DFT results

compound; space group; case; measured; functional; result
M'-type LuTaO4; -; -; "a = 5.237, b = 5.424, c = 5.058 Å (M'-type fergusonite, P2/a, ceramic, P2/a setting, powder XRD, on the paper's own axes); LuTaO4 (phase not stated): density 9.75 g/cm³"; r2SCAN meta-GGA; "density 9.718 g cm⁻³; average nearest-neighbor distance 1.972 Å; length of lattice vector a 5.068 Å; b-axis length 5.423 Å; c 5.252 Å; lattice angle β of the conventional cell 96.15 degrees"
Ag4SnBi; P4/mmm; -; -; PET-OMat-S (machine-learned potential); min. optical phonon freq. at Γ (imag. as negative) 37.17 cm-1
w-BN; -; ε_[11-20] = +1.2%, uniaxial; -; r2SCAN meta-GGA; average strain perpendicular to the loading direction -0.110 %
ordered Cd0.2Zn0.8Se0.2Te0.8; R3m, no. 160; (10-10) plane strained biaxially by +2.4%; -; HISS; "calculated smallest valence-to-conduction band gap at the same k-point 1.378 eV; total energy per atom referenced to zero strain 9.426 meV per atom; average in-plane stress (σxx + σyy)/2 (tensile > 0) 2.164 GPa"